Within MACE-MPA-0 (machine-learned potential), a 2D sheet of MoSSe (P3m1) (1 ML) (remark: doubtful: it includes the strain energy of another functional's geometry) is found to have a formation energy per atom of -0.76 eV/atom. A 2D sheet of BiSbTe₃ (P2₁/m) (1 ML) was studied in PBE+D3(BJ), where its mean nearest-neighbour distance equals 3.025 Å, its thickness d from the bottommost to the topmost atom equals 7.507 Å, its cell parameter a equals 4.290 Å and its cell parameter along the b axis equals 7.449 Å. Within DFT-PBE, Fe_{Pt} in PtSeTe (P3m1) (1/9 substitution) (remark: doubtful) is found to have an electronic density of states near the Fermi level (within about 0.4 eV) of 0.400 states/eV per atom. Neutral V_{Sn} in ordered Si₀.₅Ge₀.₃₇₅Sn₀.₁₂₅ (P3m1) (32-atom host supercell) was studied in DFT-PBE, where its electronic density of states near the Fermi level (within about 0.4 eV) equals 0.219 states/eV per atom. Within LAK, SnGeSi₆C₈ (Cm) (remark: doubtful: it includes the strain energy of another functional's geometry) is found to have an excess enthalpy over a mechanical mixture of R3m SnSi₃C₄ and R3m GeSi₃C₄ of 2.122 meV/atom. SnGe₂Se₂Te (P3m1) was studied in DFT-PBE, where its frequency of the lowest Γ-point optical mode (negative values denote imaginary frequencies) equals 49.75 cm-1. strontium tin sulfide (Sr₂SnS₄) (Ama2) was studied in DFT (r2SCAN), where its cell parameter a equals 10.04 Å, its cell parameter along the b axis equals 10.43 Å and its lattice parameter c equals 7.304 Å. Experiment gives it a = 9.977, b = 10.311, c = 7.243 Å (powder X-ray diffraction, on the paper's own axes). Al_{Si} (next to 2 Pd, 4 Pt and 2 Si) in Pt₃PdGeSi₃ (Pm) (dopant: Al, 16.7%) was studied in DFT-PBE, where its electronic density of states near the Fermi level (within about 0.4 eV) equals 0.251 states/eV per atom. Within DFT-PBEsol, neutral Hᵢ in ordered Na₀.₆K₀.₄F (R3̄m) (30-atom host supercell) is found to have a total spin moment per cell of 1 μB and a maximum local spin moment of 0.240 μB. A neutral C vacancy (3-fold site) in WSiC2 (R3m) (28-atom cell, from the pure elements) was studied in LAK (remark: doubtful: it includes the strain energy of another functional's geometry), where its formation energy E_f equals 0.95 eV. Within DFT (r2SCAN), the (110) surface of aluminum tantalum oxide (AlTaO₄) (I4₁md) (slab thickness = 6.9 Å) is found to have a mean nearest-neighbour distance of 1.869 Å, a vertical distance between the film's topmost and bottommost nuclei of 6.478 Å and a shortest interatomic distance of 1.847 Å. CoNiGeSi (P2₁/m) was studied in DFT-PBEsol, where its electronic density of states near the Fermi level (within about 0.2 eV) equals 0.368 states/eV per atom. Within HSE06@PBE, indium gallium aluminum oxide (InGa₂AlO₆) (Cm) is found to have a computed largest Eg near the Fermi energy of 3.629 eV and a computed electronic gap between occupied and empty levels of 3.629 eV. Within DFT (r2SCAN), a (101̄0) thin film of zinc selenide (ZnSe) (~10 Å thick) is found to have a conduction band minimum below the vacuum level of 3.85 eV. Within DFT-PBEsol, neutral V_{Ce} in NaCl-type CeAs (32-atom host supercell) (remark: doubtful) is found to have a total spin moment per cell of 7.872 μB. Within DFT (LDA), yttrium scandium nitride (YScN₂) (Pmmn) is found to have a cell parameter a of 3.266 Å, a cell parameter along the b axis of 4.659 Å, a lattice parameter c of 6.559 Å, a density ρ of 5.386 g cm⁻³, a mean nearest-neighbour distance of 2.268 Å and an average distance d_avg from Y to the 6 nearest atoms of 2.361 Å. Within DFT-PBEsol, neutral V_{Zr} in monoclinic ZrO₂ (24-atom host supercell) is found to have a mean outward displacement of first-shell atoms from the defect site of 0.218 Å and a maximum host-atom displacement of 0.755 Å. Se_{N} in w-BN (1/18 substitution) was studied in revPBE, where its computed largest Eg near the Fermi energy equals 4.122 eV and its computed electronic gap between occupied and empty levels equals 0.000 eV. In the lab, undoped BN (phase not stated) shows a band gap of 5.9 eV (298 K). face-centered cubic Li was studied in rSCAN, where its electronic density of states near the Fermi level (within about 0.4 eV) equals 0.482 states/eV per atom, its Voigt–Reuss–Hill shear modulus equals 5.42 GPa, its aggregate Young's modulus Y (VRH) equals 14.23 GPa, its elastic constant C11 equals 15.13 GPa, its elastic constant C12 equals 11.43 GPa and its elastic constant C44 equals 10.71 GPa. In experiments on Li (bcc, Im-3m), the shear modulus is 4.3 GPa and the Young's modulus is 11.7 GPa. Within PBE+D3(BJ), HfSeTe (P3m1) is found to have a formation energy per atom of -1.07 eV/atom. Within DFT-PBE, zirconium tungsten carbide (Zr₄WC₅) (R3̄m) is found to have an electronic density of states near the Fermi level (within about 0.4 eV) of 0.244 states/eV per atom. Ru_{Ni} in fluorite-type NiSi₂ (1/8 substitution) was studied in r²SCAN+rVV10, where its electronic density of states near the Fermi level (within about 0.4 eV) equals 0.245 states/eV per atom. InGa₄AsP₄ (I4̄) was studied in PET-OMat-S+D3(BJ) (machine-learned potential), where its formation energy per atom equals -0.33 eV/atom. Within DFT-PBEsol, ordered Sn₀.₅Ge₀.₅Te (Pm) is found to have a cell volume per atom of 29.1 Å³ per atom. Within MACE-MPA-0 (machine-learned potential), Cd6S5Se (Cm) is found to have a bulk elastic modulus of 49 GPa. Within optB88-vdW, a neutral Zn vacancy in MgZnO2 (R3m) (28-atom cell) is found to have a total spin moment per cell of 2 μB and a maximum local spin moment of 0.258 μB. The (110) surface of rock-salt HfC (slab thickness = 9.8 Å) was studied in DFT-PBEsol, where its work function Φ equals 3.60 eV. Experiment gives HfC (Fm-3m) a work function of 3.4 eV. The (101̄0) surface of copper indium gallium oxide (Cu₂InGaO₄) (P3̄m1) (slab thickness = 10.9 Å) was studied in rSCAN, where its conduction band minimum below the vacuum level equals 4.52 eV. The (001) surface of gallium chloride (GaCl₂) (Pnna) (slab thickness = 4.7 Å) was studied in DFT-PBEsol, where its mean nearest-neighbour distance equals 2.292 Å, its vertical distance between the film's topmost and bottommost nuclei equals 3.508 Å and its shortest interatomic distance equals 2.187 Å. Sb_{S} in In₄Te₂SeS (P3m1) (1/4 substitution) was studied in PET-OMat-S+D3(BJ) (machine-learned potential), where its substitution energy equals 1.45 eV. Within PET-OMat-S (machine-learned potential), neutral V_{Si} (next to 4 Si) in Si₇C (P4̄3m) (32-atom supercell, Si-rich conditions) is found to have a formation energy E_f of 2.04 eV. The (010) surface of Sb₄AsPS₄ (Cm) (slab thickness = 5.9 Å) was studied in DFT-PBEsol, where its surface formation energy equals 0.60 J/m2.